Simulation summary

We ran rVV10 on ZrTe2 (zirconium(IV) telluride) in R-3m, No. 166 (external pressure of 1.5 GPa) and found that its near-Fermi-level density of states (DOS, window half-width ≈ 0.2 eV) is 0.319 states/eV per atom and its Fermi-surface average of vF is 5.012 10⁵ m/s. When LaYPd2Ga2 in P-3m1 (on the lattice of LaScPd2Ga2) is calculated with DFT-PBEsol, the near-Fermi-level density of states (DOS, window half-width ≈ 0.2 eV) is 0.623 states/eV per atom, the intraband plasma frequency ωp (isotropic average) is 4.179 eV, the bare in-plane plasma frequency ωp,ab is 4.201 eV, the ħω_p,c is 4.133 eV, the directionally averaged resistivity–mean free path product is 14.23 10⁻¹⁶ Ω m² and the resistivity–mean free path product in the basal plane is 14.61 10⁻¹⁶ Ω m². We ran mBEEF on FeB in Cmcm (+2.4% biaxial strain in the (001) plane) and found that its near-Fermi-level density of states (DOS, window half-width ≈ 0.2 eV) is 0.509 states/eV per atom, its Fermi-surface average of vF is 3.545 10⁵ m/s, its spin polarisation in the vicinity of the Fermi level is -51.79 %, its largest local magnetic moment (spin contribution) is 2.033 μB, its elastic strain energy is 14.10 meV/atom and its mean in-plane stress σ∥ (positive = tensile) is 11.47 GPa. In the lab, unstrained FeB (Pnma) shows an ordered moment of 1.1 μB (for Fe, 4 K, magnetisation). When LaFe2Ga2 in I4/mmm is calculated with DFT-PBEsol, the near-Fermi-level density of states (DOS, window half-width ≈ 0.2 eV) is 0.655 states/eV per atom, the spin polarisation in the vicinity of the Fermi level is -10.15 % and the largest local magnetic moment (spin contribution) is 1.974 μB. We ran revTPSS on rock-salt GaTe in Fm-3m (-3% uniaxial strain along [111], other dimensions held) and found that its near-Fermi-level density of states (DOS, window half-width ≈ 0.2 eV) is 0.381 states/eV per atom, its Fermi-surface average of vF is 11.79 10⁵ m/s, its elastic strain energy is 5.420 meV/atom and its uniaxial normal stress (compression negative) is -2.303 GPa. When MgMoIr2 in P4/mmm is calculated with DFT-r2SCAN, the near-Fermi-level density of states (DOS, window half-width ≈ 0.2 eV) is 0.542 states/eV per atom, the Fermi-surface average of vF is 6.174 10⁵ m/s, the intraband plasma frequency ωp (isotropic average) is 6.810 eV, the bare in-plane plasma frequency ωp,ab is 6.639 eV, the ħω_p,c is 7.139 eV and the directionally averaged resistivity–mean free path product is 7.916 10⁻¹⁶ Ω m². We ran DFT-HSE06 on O4PtRu in Cmmm, No. 65 ((001) in-plane biaxial strain of +1.2%) (remark: doubtful: the run may have ended in a false, metastable or unconverged electronic or spin state) and found that its near-Fermi-level density of states (DOS, window half-width ≈ 0.2 eV) is 0.213 states/eV per atom. When δ-hafnium mononitride (+1.6% strain along [111], no Poisson relaxation) is calculated with vdW-DF3-opt1, the near-Fermi-level density of states (DOS, window half-width ≈ 0.2 eV) is 0.307 states/eV per atom, the Fermi-surface average of vF is 10.70 10⁵ m/s, the elastic strain energy is 3.397 meV/atom and the uniaxial normal stress (compression negative) is 6.777 GPa.